According to r2SCAN, NaC3 (P-3m1) has a density of 1.58 g/cm³, an energy above competing phases of 7 meV/atom, a cohesive energy of 5.97 eV/atom and a states at Fermi level of 0.29 per eV per atom.

At the r2SCAN level, Th2B3C2 (Cmmm) shows a phonon-limited resistivity at 300 K along the best direction in r2SCAN of 18.48 μΩ cm, a ratio of the highest to the lowest resistivity by direction in r2SCAN of 1.42, a phonon-limited resistivity at 77 K by Ziman's formula in r2SCAN of 2.03 μΩ cm, a rise of the phonon-limited resistivity with temperature at 300 K in r2SCAN of 0.429 % per K, a Drude lifetime of the electrons at 300 K in r2SCAN of 11.6 fs and a plasma energy in r2SCAN of 4.54 eV.

At the HSE06 level, caesium cyanide (Pmmn) shows a calculated band gap of 6.45 eV.

At the HSE06 level, CaZn2O3 (Pmn21) shows a calculated band gap of 3.41 eV.

At the isotropic Eliashberg theory in PBEsol level, Ni5GaAs (P4/mmm) shows a superconducting temperature by isotropic Eliashberg theory of 0.0 K.

At the r²SCAN+rVV10 level, magnesium indium selenide (P2_1/m) shows a formation energy of -0.89 eV per atom.

Experiment gives AlSb (F-43m) a band gap of 1.6 eV. According to an optimally tuned hybrid with spin-orbit coupling, aluminium antimonide has a calculated band gap of 1.66 eV.

At the r²SCAN linear response level, Ca2MnZnSb2F2 (P-4m2) (transition: Néel) shows a Curie-Weiss temperature by linear response of -489 K, a magnon bandwidth by linear response of 72 meV and a magnon speed by linear response of 32.3 km/s.